With DFT (PBEsol), we obtain for Mn at the Ge position in post-perovskite magnesium metagermanate (on 1 of 6 sublattice sites) a theoretical widest gap near the Fermi level of 1.461 eV and a theoretical gap between filled and empty levels of 1.461 eV. Experiment gives undoped MgGeO3 (Pbca) an optical gap of 5.68 eV (polycrystal, 295 K, diffuse reflectance). Calculations on a neutral Tl vacancy in TlHSnF6 [P1] (36-atom cell) with DFT (PBEsol) yield a theoretical widest gap near the Fermi level of 3.148 eV and a theoretical gap between filled and empty levels of 0.293 eV. With HSE06+D3(BJ), we obtain for P at the O position (site 3 of 6) in VO3 [C2/m, No. 12] (8.33% P doping) a theoretical widest gap near the Fermi level of 0.387 eV, a theoretical gap between filled and empty levels of 0.000 eV, a net spin moment of the cell of 3 μB and a largest spin moment on one atom of 1.313 μB. Calculations on a neutral S vacancy (next to 1 Re and 2 Ta) in a sheet of TaMoReS6 (27-atom cell) with HSEsol yield a theoretical widest gap near the Fermi level of 1.406 eV and a theoretical gap between filled and empty levels of 1.406 eV.